Simulation summary

- InTe (indium monotelluride) in I4/mcm, #140, +3% biaxial strain in the (001) plane: r2SCAN meta-GGA atomic volume 34.9 Å^3/atom [measured: unstrained InTe (Fm-3m): volume 29.22 Å³/atom (diffraction)]
- NaCl-type lanthanum monosulfide, at 2 GPa: DFT (PBE) atomic volume 24.8 Å^3/atom [measured: LaS (Fm-3m) at ambient pressure: volume 24.24 Å³/atom (diffraction)]
- Ge2SiN4 in R3m, #160: SevenNet-0 (machine-learned potential) atomic volume 9.6 Å^3/atom
- hematite (ferric oxide): MACE-MPA-0 (machine-learned potential) atomic volume 10.9 Å^3/atom [measured: volume 10.06 Å³/atom (diffraction)]
- AgTlSe2 in I-4m2, #119: r2SCAN+D4 atomic volume 24.7 Å^3/atom [measured: AgTlSe2 (P-31m): volume 28.01 Å³/atom (diffraction)]
- MgAl2CSi in P3m1, #156, at 3 GPa: DFT-LDA atomic volume 14.3 Å^3/atom
- SrCu2O2 in I4_1/amd, #141, +1% biaxial strain in the (110) plane: r2SCAN meta-GGA atomic volume 14.8 Å^3/atom
- FeGeO3 (iron metagermanate) in C2/c, #15, +3% biaxial strain in the (001) plane: DFT (PBE) atomic volume 12.8 Å^3/atom [measured: unstrained FeGeO3 (C2/c): volume 11.40 Å³/atom (diffraction)]
- WMoO2S2 in P-6m2, #187: PBE+D3(BJ) atomic volume 14.3 Å^3/atom
- TiAl (titanium aluminide) in P-6m2, #187, +1% biaxial strain in the (0001) plane: DFT (PBE) atomic volume 16.9 Å^3/atom
- InAl2GaAs3Sb in P1, #1, P1 order with 58% unlike pairs: r2SCAN meta-GGA atomic volume 25.7 Å^3/atom
- ordered Ga0.75Al0.25N in Pm, #6, at 20 GPa: DFT (PBEsol) atomic volume 10.2 Å^3/atom
- VNbCO in R3m: DFT-LDA atomic volume 10.0 Å^3/atom
- B20 ruthenium monosilicide, at 1.5 GPa: DFT (PBE) atomic volume 13.2 Å^3/atom
- scacchite (manganese(II) chloride): rev-vdW-DF2 (remark: not the ground state) atomic volume 22.4 Å^3/atom
- MgAg4Cd2Sn in R-3m, #166: PET-OMAD-S (machine-learned potential) atomic volume 18.7 Å^3/atom
- Cu2ZnPbS4 in Pmn2_1, #31: PET-OMAD-S (machine-learned potential) atomic volume 20.1 Å^3/atom
- Ga3PAs2 in Pmm2, #25: DFT (PBEsol) atomic volume 21.8 Å^3/atom
- W (tungsten) in Fm-3m, #225: r2SCAN meta-GGA atomic volume 16.2 Å^3/atom [measured: W (Im-3m): volume 15.85 Å³/atom (298 K, diffraction)]
- In2Ga3Al3N8 in Pm, #6: rSCAN atomic volume 12.0 Å^3/atom
- SrSnPb2 in P4/mmm, #123, at 1.5 GPa: DFT (PBEsol) atomic volume 28.3 Å^3/atom
- FePdNi2 in R3m, #160, -2% uniaxial strain along [0001]: MACE-MPA-0 (machine-learned potential) atomic volume 12.4 Å^3/atom
- PtNiGe in Pm, -1.6% biaxial strain in the (010) plane: DFT (PBE) atomic volume 14.3 Å^3/atom
- 3R-calcium disilicide in R-3m, #166, +2.4% biaxial strain in the (0001) plane: r2SCAN meta-GGA atomic volume 23.3 Å^3/atom [measured: unstrained CaSi2 (P-3m1): volume 22.25 Å³/atom (diffraction)]